Compound; Symmetry; System; Functional; Remark; Result; lab value
ordered Ga0.5In0.5Sb; P3m1, No. 156; -; DFT (LDA); -; "shear modulus (Hill average) 26.55 GPa; Young's modulus (Hill average) 67.66 GPa; elastic constant C11 86.89 GPa; elastic constant C12 33.99 GPa; elastic constant C13 25.21 GPa; elastic constant C33 107.0 GPa"; -
SrInAs; P3m1, No. 156; -; DFT-PBEsol; -; "lattice constant a 4.286 Å; lattice constant c 5.488 Å; density 5.274 g/cm³; mean distance to the nearest neighbour 2.875 Å"; -
TaMoCo3Ni3; Pm, No. 6; -; DFT-PBE; -; "lattice constant a 5.094 Å; lattice constant b 4.157 Å; lattice constant c 5.138 Å; density 10.99 g/cm³; mean distance to the nearest neighbour 2.497 Å; β of the conventional cell 119.0 °"; -
CoPdGe; P4/nmm, No. 129; -; DFT-PBEsol; -; "density of states within about 0.2 eV of the Fermi level 0.980 states/eV per atom; spin polarisation near the Fermi level -51.77 %; largest spin moment on one atom 0.440 μB"; -
GdYP2; R-3m, No. 166; -; PET-OMat-S (machine-learned potential); -; volume 23.2 Å³/atom; -
ordered Cd0.5Zn0.5S0.125Te0.875; Cm, No. 8; +2% biaxial strain in the (100) plane, other dimensions held; MACE-MPA-0+D3(BJ) (machine-learned potential); -; "energy relative to the unstrained cell 7.470 meV/atom; mean in-plane stress, positive in tension 1.875 GPa"; -
Sr3ReH7; P6_3/mmc, No. 194; +3% uniaxial strain along [0001]; DFT-PBEsol; -; mean electron mass 1.00 m_e; -
rhombohedral Sb; R-3m, No. 166; +1% uniaxial strain along [11-20]; DFT-PBEsol; doubtful; density of states within about 0.2 eV of the Fermi level 0.085 states/eV per atom; -
FeCoNi; Imm2, No. 44; +3% biaxial strain in the (001) plane, other dimensions held; MEAM (force field); -; "energy relative to the unstrained cell 26.20 meV/atom; mean in-plane stress, positive in tension 11.42 GPa"; -
K2CoSe2O6; C2/m, No. 12; -; PBE+U; -; energy of formation -1.62 eV/atom; -
NaNCO; R3m, No. 160; -; DFT (LDA); -; volume 12.9 Å³/atom; volume 13.93 Å³/atom (diffraction)
PbCl2; -; two-dimensional crystal; DFT (r2SCAN); -; "hole mass (harmonic mean over directions) 1.825 m_e; mean in-plane Young's modulus of the sheet 16.30 N/m"; -
D022 TaAl3; -; -; DFT (r2SCAN); -; density of states within about 0.2 eV of the Fermi level 0.134 states/eV per atom; -
WTe2; Pnma; -; r2SCAN+rVV10; -; computed band gap 0.00 eV; WTe2 (1T'): band gap 0.06 eV (monolayer, film, epitaxial, approximate, spin-orbit gap, STS and ARPES)
PdFe; R-3m; -; MACE-MPA-0 (machine-learned potential); -; volume 14.1 Å³/atom; -
ordered Zr0.5Ti0.5O2; Cmmm, No. 65; +4.5% shear strain between [100] and [010]; r2SCAN+rVV10; -; computed band gap 2.52 eV; unstrained Zr0.5Ti0.5O2 (alloy, Pbcn): band gap 3.65 eV (diffuse reflectance at room temperature)
Sc3In2AlN6; C2/m, No. 12; +1.5% biaxial strain in the (001) plane; DFT (LDA); -; hole mass (harmonic mean over directions) 0.617 m_e; -
CoSb6Te2; P-62m, No. 189; -; DFT (r2SCAN); -; energy of formation 0.28 eV/atom; -
HfVN2; P-6m2, No. 187; -; DFT-PBE; -; "density of states within about 0.2 eV of the Fermi level 0.471 states/eV per atom; mean Fermi velocity 3.133 10⁵ m/s"; -
MgSn7O8; I4mm, No. 107; -; MACE-MPA-0+D3(BJ) (machine-learned potential); -; energy of formation -1.61 eV/atom; -
ScInAl2As4; P4/mmm, No. 123; -; DFT-PBE; -; density of states within about 0.2 eV of the Fermi level 0.316 states/eV per atom; -
In2Te2S; R-3m, No. 166; -; PBEsol+D3(BJ); -; density of states within about 0.2 eV of the Fermi level 0.404 states/eV per atom; -
Cd3HgS2Se2; Pmm2; +1.5% biaxial strain in the (100) plane, other dimensions held; B3LYP; -; computed smallest direct gap 1.411 eV; -
Sn2Pb3CGe4; Imm2; -; DFT (r2SCAN); -; "density 6.968 g/cm³; mean distance to the nearest neighbour 2.586 Å; lattice constant a 4.210 Å; lattice constant b 4.305 Å; lattice constant c 30.55 Å; mean distance from the Pb site to its first shell of neighbours 2.654 Å"; -